DFT results

| crystal | symmetry | case | theory | remark | result | observed |
|---|---|---|---|---|---|---|
| NiSi2 | Fm-3m | (111) surface, 12.4 Å film | PBEsol | - | E_surf 1.20 J/m^2 | - |
| Mo3WS8 | - | nanosheet | HSEsol | - | computed energy band gap 2.17 eV | - |
| In6C3TeS2 | Cm | - | PBE | - | volume 22.9 Å³/atom | - |
| Sb2SeSTe | Pm | - | r2SCAN+D4 | - | hole effective mass (harmonic mean over directions) 0.308 mₑ; ΔE_mix vs. R3m Sb2Se2Te and R3m Sb2S2Te 3.740 meV atom⁻¹ | - |
| chalcopyrite CuInSe2 | I-42d | - | LDA | doubtful: it includes the strain energy of another functional's geometry | formation energy from the elements -0.42 eV per atom | formation enthalpy -200 kJ/mol |
| Li2AgPb | - | (110) thin film, ~9 Å thick, outermost Pb replaced by Mg | PBEsol | - | electronic DOS in a window of about ±0.2 eV centered on the Fermi energy 0.358 states/eV per atom | - |
| K2MgH2F2 | I4/mmm | - | PBEsol | - | formation energy from the elements -1.71 eV per atom | - |
| MnV2O6 | C2/m | neutral O interstitial, 27-atom cell, from the pure elements | PBEsol | - | ΔEf 1.24 eV | - |
| WMoN2 | Pnnm | (100) surface, 4.9 Å film | PBE+rVV10L | - | workfunction 4.73 eV | - |
| scrutinyite-type SnO2 | - | In_{Sn}, 1 out of 8 | r2SCAN | - | cell spin magnetic moment 1 Bohr magnetons; maximum site-projected spin moment 0.139 Bohr magnetons | - |
| CdGeI4 | Pm | - | PBE+D3(BJ) | - | average interlayer distance d 6.865 Å | - |
| Ga2TeSe | P3m1 | sheet, 1 layer | revPBE+D3(BJ) | - | computed Eg (direct) 1.503 eV | GaTe0.5Se0.5 (alloy, monoclinic, C2/m): band gap 1.8 eV (nanostructure, photoluminescence) |
| SiGe5N8 | I-4 | Ga_{Ge} (site 2 of 2), dopant: Ga, 20% | PBE | - | cell spin magnetic moment 1 Bohr magnetons; maximum site-projected spin moment 0.116 Bohr magnetons | - |
| MnPtSb | F-43m | neutral Mn vacancy, 24-atom cell, from the pure elements | r2SCAN | doubtful: it includes the strain energy of another functional's geometry | ΔEf 1.75 eV | - |
| ZrN | P63/mmc | Ti_{Zr}, 1 out of 18 | optB88-vdW | - | electronic DOS in a window of about ±0.4 eV centered on the Fermi energy 0.288 states/eV per atom | - |
| YGaIn4N6 | P-3m1 | - | PET-OMAD-S+D3(BJ) (machine-learned potential) | - | formation energy from the elements -0.32 eV per atom | - |
| FePtNi2 | Pmmm | - | LDA | - | total magnetic moment per atom 1.06 μ_B/atom | - |
| NaCl-type YAs | - | - | PBEsol | - | electronic DOS in a window of about ±0.2 eV centered on the Fermi energy 0.117 states/eV per atom | - |
| Sr2TiSnO6 | Fm-3m | - | PBE | doubtful: the cell and its end members may not have kept one structure | ΔE_mix vs. Pm-3m SrTiO3 and Pm-3m SrSnO3 -2.322 meV atom⁻¹ | - |
| A-type Eu2O3 | P-3m1 | (0001) surface, 11.9 Å film | PBE | - | total magnetic moment per atom 2.40 μ_B/atom | - |
| MnO | R-3m | neutral O vacancy, 28-atom cell | r2SCAN+rVV10 | - | cell spin magnetic moment 0.000 Bohr magnetons; maximum site-projected spin moment 4.159 Bohr magnetons | - |
| Co3Pt2Cu3 | P-4m2 | - | WC | - | electronic DOS in a window of about ±0.4 eV centered on the Fermi energy 1.038 states/eV per atom; spin polarization P close to the Fermi level -64.71 %; maximum site-projected spin moment 1.874 Bohr magnetons | - |
| ThTe2I2 | C2/m | - | HSE06 | - | computed Eg (direct) 1.538 eV | - |
| ScCoSi | Pnma | (010) slab, film thickness 5.9 Å | r2SCAN | doubtful: it includes the strain energy of another functional's geometry | E_surf 2.23 J/m^2 | - |
| Cs2HF | R-3m | - | PBE | - | CBM effective mass 0.55 mₑ | - |
| Si2CGe | I-42d | - | PBEsol | - | arithmetic mean of the Voigt and Reuss shear moduli 96.58 GPa; E_VRH 233.3 GPa; elastic stiffness c11 231.6 GPa; elastic stiffness c12 79.93 GPa; elastic stiffness c13 90.96 GPa; elastic stiffness c33 211.9 GPa | - |
| SrBi2O6 | P-31m | (11-20) slab, film thickness 5.6 Å | r2SCAN | - | E_surf 0.99 J/m^2 | - |
| ZrSnSe4 | P2/m | Te substituting for Se (next to 2 Sn and 1 Zr), 1 in 16 | PBE+D3(BJ) | - | a 5.994 Å; b-axis length 3.788 Å; c-axis length 6.768 Å; average nearest-neighbor distance at the 3-coordinate dopant site 2.916 Å; atomic volume change ΔΩ/Ω0 1.732 % | - |
| SnS2 | Pa-3 | (110) slab, film thickness 6.8 Å | HSE06 | doubtful: the cells may differ in a second way, such as a distortion that only some of them made, so their differences needn't come from the stated change | computed energy band gap 0.74 eV | bulk SnS2 (hexagonal, P-3m1): band gap 2.3 eV |
| Al2PAs | Pm | - | r2SCAN | - | formation energy from the elements -0.69 eV per atom | - |
| HfVS4 | Pc | - | MACE-MPA-0 (machine-learned potential) | - | formation energy from the elements -1.00 eV per atom | - |
| MgIn2TiN4 | P-6m2 | Ge_{In}, 1 out of 8 | PBEsol | - | a 3.501 Å; c-axis length 9.708 Å; average nearest-neighbor distance at the 4-coordinate dopant site 1.895 Å; atomic volume change ΔΩ/Ω0 -2.276 % | - |